LiNbRuSi [F-43m] by PET-OMat-S+D3(BJ) (machine-learned potential) (remark: without LO-TO splitting) -> highest phonon wavenumber at q = 0 (without LO–TO splitting) 473 cm-1
V5CrRu4 [P4/mmm] by PBEsol (remark: without LO-TO splitting) -> highest phonon wavenumber at q = 0 (without LO–TO splitting) 328 cm-1
TiAg4Cu5 [P3m1] by EAM (force field) (remark: without LO-TO splitting) -> highest phonon wavenumber at q = 0 (without LO–TO splitting) 255 cm-1
MnRu [Pm-3m], constrained to the MnFe lattice by r²SCAN (remark: without LO-TO splitting) -> highest phonon wavenumber at q = 0 (without LO–TO splitting) 295 cm-1
Ir8Co [I4/mmm] by HSE06 (remark: without LO-TO splitting) -> highest phonon wavenumber at q = 0 (without LO–TO splitting) 214 cm-1
BaCaSc4O8 [F-43m] by SevenNet-0 (machine-learned potential) (remark: without LO-TO splitting) -> highest phonon wavenumber at q = 0 (without LO–TO splitting) 664 cm-1
Cu9AuSn2 [P4/mmm] by r²SCAN (remark: without LO-TO splitting) -> highest phonon wavenumber at q = 0 (without LO–TO splitting) 208 cm-1
Rb5AgAs2 [R-3m] by r²SCAN (remark: without LO-TO splitting) -> highest phonon wavenumber at q = 0 (without LO–TO splitting) 204 cm-1
LiHg2GaTe4 [I-4] by r²SCAN (remark: without LO-TO splitting) -> highest phonon wavenumber at q = 0 (without LO–TO splitting) 333 cm-1
Sc4AgCu2Zn [R-3m] by PET-MAD-S 1.6 (machine-learned potential) (remark: without LO-TO splitting) -> highest phonon wavenumber at q = 0 (without LO–TO splitting) 225 cm-1
BeNa2GeO4 [I-4] by PBEsol (remark: without LO-TO splitting) -> highest phonon wavenumber at q = 0 (without LO–TO splitting) 774 cm-1
LiAgAl2Se4 [I-4] by HISS (remark: without LO-TO splitting) -> highest phonon wavenumber at q = 0 (without LO–TO splitting) 379 cm-1
CaZrTeO6 [P312] by PBEsol (remark: without LO-TO splitting) -> highest phonon wavenumber at q = 0 (without LO–TO splitting) 666 cm-1
Al8Ge [I4/mmm] by LDA (remark: without LO-TO splitting) -> highest phonon wavenumber at q = 0 (without LO–TO splitting) 283 cm-1
HfSiC2 [P-4m2] by HSE06 (remark: without LO-TO splitting) -> highest phonon wavenumber at q = 0 (without LO–TO splitting) 778 cm-1
gallium antimonide by optB88-vdW (remark: without LO-TO splitting) -> highest phonon wavenumber at q = 0 (without LO–TO splitting) 209 cm-1 [lab value: highest zone-centre phonon 225.6 cm⁻¹ (zinc blende, Raman scattering)]
C5H8F4N2O [C2/c], at 2 GPa by PET-OMat-S+D3(BJ) (machine-learned potential) (remark: without LO-TO splitting) -> highest phonon wavenumber at q = 0 (without LO–TO splitting) 3079 cm-1
GaIn3N3As [P3m1] by PET-MAD-S 1.6 (machine-learned potential) (remark: without LO-TO splitting) -> highest phonon wavenumber at q = 0 (without LO–TO splitting) 618 cm-1
Y2TiCu6 [P6/mmm] by PET-OMat-S (machine-learned potential) (remark: without LO-TO splitting) -> highest phonon wavenumber at q = 0 (without LO–TO splitting) 260 cm-1
Hf4Mo [R-3m] by SG4 (remark: without LO-TO splitting) -> highest phonon wavenumber at q = 0 (without LO–TO splitting) 192 cm-1
lanthanum gadolinium oxide [P2/c] by PBEsol (remark: without LO-TO splitting) -> highest phonon wavenumber at q = 0 (without LO–TO splitting) 540 cm-1
C12H4I4O2S4 [P-1], pressure: 4.5 GPa by r2SCAN+D3(BJ) (remark: without LO-TO splitting) -> highest phonon wavenumber at q = 0 (without LO–TO splitting) 3260 cm-1
In4S2Se3Te [Pm] by PET-MAD-S 1.6+D3(BJ) (machine-learned potential) (remark: without LO-TO splitting) -> highest phonon wavenumber at q = 0 (without LO–TO splitting) 303 cm-1
Fe4Co2PdNi [Amm2] by EAM (force field) (remark: doubtful: it relaxed to a cell whose proportions differ from the given one's by over 8%; without LO-TO splitting) -> highest phonon wavenumber at q = 0 (without LO–TO splitting) 311 cm-1
Au4Ga3Bi3 [P3m1] by PET-OMAD-S (machine-learned potential) (remark: without LO-TO splitting) -> highest phonon wavenumber at q = 0 (without LO–TO splitting) 166 cm-1
CaRuC [P4/nmm] by HSE06 (remark: without LO-TO splitting) -> highest phonon wavenumber at q = 0 (without LO–TO splitting) 535 cm-1
FeCo9Pt2 [P3m1] by r²SCAN (remark: without LO-TO splitting) -> highest phonon wavenumber at q = 0 (without LO–TO splitting) 306 cm-1
Zr2TiAg3 [P4/mmm] by SevenNet-l3i5 (machine-learned potential) (remark: without LO-TO splitting) -> highest phonon wavenumber at q = 0 (without LO–TO splitting) 205 cm-1
Ti2NbPt [Ama2] by MACE-MPA-0 (machine-learned potential) (remark: without LO-TO splitting) -> highest phonon wavenumber at q = 0 (without LO–TO splitting) 312 cm-1
WCo3Si4 [R3] by PET-OMat-S (machine-learned potential) (remark: without LO-TO splitting) -> highest phonon wavenumber at q = 0 (without LO–TO splitting) 438 cm-1
pyrite-type MgSe2 [Pa-3] by PBEsol (remark: without LO-TO splitting) -> highest phonon wavenumber at q = 0 (without LO–TO splitting) 267 cm-1
Co6BGa2 [P-62m] by PET-OMat-S (machine-learned potential) (remark: without LO-TO splitting) -> highest phonon wavenumber at q = 0 (without LO–TO splitting) 605 cm-1